Simulation summary

We ran DD-RSH-CAM on wurtzite beryllium sulfide (+1% (0001) biaxial strain) and found that its calculated band gap is 5.34 eV. In the lab, unstrained BeS (F-43m) shows a band gap of 5.5 eV.
We ran DD-r²SCANH+SOC on IrSeF in R3m and found that its calculated band gap is 2.06 eV.
We ran sX-LDA on SrTaNO2 in Ima2 and found that its calculated band gap is 1.35 eV. Experiment gives SrTaNO2 (tetragonal perovskite, I4/mcm) a band gap of 2.1 eV (powder, diffuse reflectance).
We ran HSE03 on tetragonal Ni5SiAs in P4/mmm (+1% strain applied along the [001] axis) and found that its calculated band gap is 0.00 eV.